First-principles data

tetragonal ZrNi2P2 [I4/mmm] was studied in PBEsol, where its cell volume per atom equals 13 Å³/atom.
Within r2SCAN, Tl2BaMo2O8 [R-3m] is found to have a net magnetic moment μ of 0.0 μB per atom.
monoclinic SnWO4 [P21/c] was studied in HSE06, where its computed bandgap equals 3.2 eV. When SnWO4 (β, cubic, P213) is measured, the band gap is 2.6 eV.
K2Si2O5 [Aea2] (gap: G0W0) was studied in G0W0 from r²SCAN, where its computed Eg^dir (G0W0, no excitonic effects) equals 7.68 eV.
tetragonal CaPdSi3 [I4mm] was studied in PBEsol, where its ρ equals 4.42 g/cm3 and its electronic density of states at the Fermi level N(EF) equals 0.31 per eV per atom.
orthorhombic CeNi4Ga [Cmmm] was studied in PBEsol, where its ρ equals 8.96 g/cm3 and its electronic density of states at the Fermi level N(EF) equals 0.95 per eV per atom.
Within HSE06, rutile GeO2 [P42/mnm] is found to have a computed direct band gap of 3.82 eV and a ρ of 6.25 g/cm3. In the lab, it shows an optical gap of 5.35 eV (rutile, direct-allowed transition) and a density of 6.2777 g/cm³ (rutile, 298 K, X-ray density).
Within r2SCAN, WAl5 [P6322] is found to have a spin polarization of the current (negative for minority spin) of 0.0 %, a minimum plasma energy ħω_p over all directions of 3.87 eV, a max. eigenvalue of the ωp tensor of 4.17 eV, a ρ × λ of 24.6 10⁻¹⁶ Ω m², a ρλ figure of merit along the optimum axis of 23.1 10⁻¹⁶ Ω m² and a resistivity scaling figure of merit ρ0 × λ (worst axis) of 28.2 10⁻¹⁶ Ω m².
Within HSE06, CuFeS2 [I-42d] is found to have a computed direct band gap of 1.70 eV. In experiments on CuFeS2 (I-42d), the smallest direct gap is 0.76 eV (film, spectroscopic ellipsometry).
rhombohedral LiF3 [R-3c] was studied in r2SCAN, where its computed bandgap equals 0.8 eV.
Within GW (G0W0 from r²SCAN), KNaAs2Te4 [P1] is found to have a computed bandgap of 1.6 eV.
Within r2SCAN, monoclinic CuMg2I2Br3 [P21/m] is found to have a net magnetic moment μ of 0.0 μB per atom.
BaMgGeBi [I4/mmm] was studied in r²SCAN+rVV10, where its cell volume per atom equals 31 Å³/atom.
PtSbTe [P213] was studied in r²SCAN+rVV10, where its spectral width of the hyperbolic region equals 0.00 eV, its chroma equals 2, its L* colour parameter equals 77, its red–green coordinate a* equals -2, its yellowness (b*) equals -1 and its smallest principal plasma frequency ħω_p equals 4.01 eV.
Within r2SCAN, hexagonal Na2Sr3 [P63/mmc] is found to have a net magnetic moment μ of 0.0 μB per atom.
Within r2SCAN, tetragonal Hf2Nb4Pt [I4/mmm] is found to have a formation enthalpy of -0.3 eV atom⁻¹.
Within Boltzmann equation in PET-MAD, on a structure that the potential relaxed and DFT didn't, monoclinic CsBi5Te8 [C2/m] (temperature: 300) is found to have a relative coherence contribution to the lattice thermal conductivity at 300 K (BTE, machine-learned potential) of 37 %, a Γ_4ph/Γ_total of heat-carrying modes (300 K, BTE, ML potential) of 10 % and a Λ at κ_cum/κL = 0.5 (MLP-based phonon BTE, 300 K) of 2.6 nm.
Within r2SCAN, hexagonal ScAlO3 [P63/mmc] is found to have a cell volume per atom of 10 Å³/atom. Measurements on ScAlO3 (Pnma) find a volume of 9.30 Å³/atom (293 K, diffraction).
NaGaS2 [I-42d] was studied in PBEsol, where its cell volume per atom equals 23 Å³/atom.
Th2AgSi3 [P-6m2] was studied in r2SCAN, where its ρ equals 8.50 g/cm3, its E_hull (compound itself excluded from the hull) equals -10 meV atom⁻¹, its atomization energy per atom equals 5.42 eV atom⁻¹ and its electronic density of states at the Fermi level N(EF) equals 0.34 per eV per atom.
Within r2SCAN, hexagonal GdIrH2 [P63/mmc] is found to have a formation enthalpy of -0.5 eV atom⁻¹.
Within the Wannier-Mott model (on r²SCAN's masses and permittivity), hexagonal RaThN2 [P63/mmc] is found to have an exciton Bohr radius (Wannier-Mott model) of 15.8 angstrom and a Wannier-Mott exciton binding energy of 0.056 eV.
Within r2SCAN, LiGa2Al2 [I4/mmm] is found to have a ρ of 3.59 g/cm3, an atomization energy per atom of 3.04 eV atom⁻¹ and an electronic density of states at the Fermi level N(EF) of 0.174 per eV per atom.
Within r²SCAN, for the best-conducting or the mean polarisation, 1T-TaSe2 is found to have an energy of the first plasmon for the polarisation of highest conductivity or averaged over polarisations of 20.63 eV.
Within r²SCAN+rVV10, Cs2AgInCl6 double perovskite [Fm-3m] is found to have a conduction-band density of states effective mass of 0.30 m_e, a minimum directional electron effective mass of 0.30 m_e, a heaviest principal electron mass of 0.30 m_e, an energy separation to the next conduction band at the CBM of 4.15 eV, a density of states effective mass of holes mdh of 5.09 m_e and an effective hole mass mh* along the direction of smallest mass of 0.83 m_e.
Within r²SCAN+U, orthorhombic Ni3MnO4 [Pmmm] is found to have a cell volume per atom of 10 Å³/atom.
Within r2SCAN, tetragonal TaAu2 [I4/mmm] is found to have a cell volume per atom of 17 Å³/atom.
Within r2SCAN, tetragonal BaPd2Bi2 [P4/nmm] is found to have a computed bandgap of 0.0 eV.
cubic InBH4 [F-43m] was studied in PBE0, where its DFT-PBE0 energy gap Eg equals 4.51 eV.
Within r2SCAN, monoclinic Li2NbOF5 [Cm] is found to have a formation enthalpy of -3.2 eV atom⁻¹.
rhombohedral Sb2SeCl [R-3m] (temperature: 300, doping: 20) was studied in a constant relaxation time in r²SCAN with spin-orbit coupling, where its n-type Seebeck coefficient S (CRTA, n = 10²⁰ cm⁻³, T = 300 K) equals -57 uV/K and its Seebeck coefficient at 300 K and a hole concentration of 10²⁰ cm⁻³ in the constant relaxation time approximation equals 53 uV/K.
FeB-type HfSi [Pnma] was studied in r2SCAN, where its formation enthalpy equals -0.9 eV atom⁻¹. In the lab, it shows a formation enthalpy of -34 kcal/mol (298 K, listed as formation energy).